Compound & Space group & System & Functional & Remark & Result & expt. \\
\hline
monoclinic yttrium indium sulfide (YInS3) & #8 & - & DD-r2SCANH & - & theoretical band gap 2.41 eV & - \\
wurtzite AlP & #186 & -0.8% biaxial strain in the (0001) plane & r2SCAN50 & - & theoretical band gap 4.91 eV & unstrained AlP (zincblende, F-43m): band gap = 2.43 eV (300 K, indirect) \\
tetragonal Ta-Ag-Ga compound TaAgGa2 & #123 & - & MACE-MPA-0 (machine-learned potential) & - & elastic constant C44 61.91 GPa; Poisson's ratio (Hill average) 0.335; longitudinal speed of sound in a polycrystal 4.338 km/s; transverse speed of sound in a polycrystal 2.160 km/s; elastic Debye temperature 283.4 K & - \\
Ti3STe5 & P3m1 & - & HSE06 & - & theoretical band gap 0.00 eV & - \\
Ca2NF & Fd-3m & - & r2SCAN+D3(BJ)-ATM & doubtful & hole mass (harmonic mean over directions) 2.996 m_e & - \\
monoclinic Cd3 Mg1 S1 Te3 & #6 & - & optB88-vdW & - & theoretical band gap 0.44 eV & - \\
cubic Ca-Ag-Al compound CaAgAl4 & #216 & - & PBEsol & - & lowest optical phonon at the zone centre (negative if imaginary) -41.83 cm⁻¹ & - \\
orthorhombic mercury bromide (HgBr2) & #36 & - & r2SCAN+D3(BJ) & - & volume 32.3 Å³ per atom & volume = 32.73 Å³/atom (diffraction) \\
monoclinic potassium palladium sulfide (K2PdS3) & #12 & - & GW (G0W0 from r2SCAN) & - & theoretical band gap 1.65 eV & - \\
C54 TiSi2 & - & - & PBEsol & - & phonon-limited resistivity at 300 K 10.8 μΩ cm & resistivity = 18 μΩ cm (bulk material, depends strongly on preparation) \\
rhombohedral As1 Ca1 Cl1 Mg1 & #166 & - & rVV10 & - & formation energy -1.57 eV per atom & - \\
monoclinic Cu2 Ge1 S3 Te1 Zn1 & #8 & - & HISS & - & theoretical band gap 1.54 eV & - \\